PBEsol run on B2 AgZn finished: volume per atom = 15.1 Å3/atom [experiment: volume = 15.72 Å³/atom (diffraction)]
LDA run on chalcopyrite AgInTe2 (remark: without LO-TO splitting) finished: highest-frequency Γ mode without LO–TO splitting = 171 1/cm [experiment: highest zone-centre phonon = 168 cm⁻¹ (far-infrared reflectivity)]
PBE run on CuO (#131), +3% biaxial strain in the (001) plane finished: volume per atom = 11.6 Å3/atom [experiment: unstrained CuO (C2/c): volume = 10.13 Å³/atom (diffraction)]
PBEsol run on KAlHf2O6 (Amm2) finished: average electron effective mass = 0.57 mₑ
PBE0@PBE run on KLaZr2O6 (#25) finished: calculated VBM–CBM gap = 6.05 eV
r2SCAN run on Li6CoCl8 (#225) finished: max. atomic spin moment ms = 2.607 μB
HSE06 run on TiNbO4 (P-4m2), at 3 GPa finished: calculated VBM–CBM gap = 0.00 eV
r2SCAN run on Mg4TiSiO8 (#156) finished: hole effective mass mh* harmonically averaged over directions = 2.991 mₑ
GFN1-xTB (tight binding) run on B2NP (#187), at 4.5 GPa (remark: doubtful: it relaxed to a cell whose proportions differ from the given one's by over 8%) finished: volume per atom = 10.7 Å3/atom
PET-OMat-S (machine-learned potential) run on KRbCd2F6 (#225) finished: bulk modulus B = 55 GPa
r2SCAN run on TiCrC2 (#166), +1.6% biaxial strain in the (11-20) plane finished: electronic DOS in a window of about ±0.2 eV centered on the Fermi energy = 0.439 states/eV per atom, average vF = 3.109 10⁵ m/s
PBE0@PBE run on gamma-Ge3N4 (#227) finished: calculated Eg (direct) = 3.863 eV
PBE+D3(BJ) run on Ga4SeS3 (#156), +1.5% biaxial strain in the (0001) plane finished: volume per atom = 22.7 Å3/atom
r2SCAN run on ZrTi2VO8 (#8) finished: volume per atom = 12.6 Å3/atom
PBEsol run on HfZrO4 (#7), at 5 GPa (remark: doubtful) finished: hole effective mass mh* harmonically averaged over directions = 2.095 mₑ
r2SCAN run on TiNiSi4 (#166), +1% uniaxial strain along [11-20], other dimensions held finished: calculated VBM–CBM gap = 0.00 eV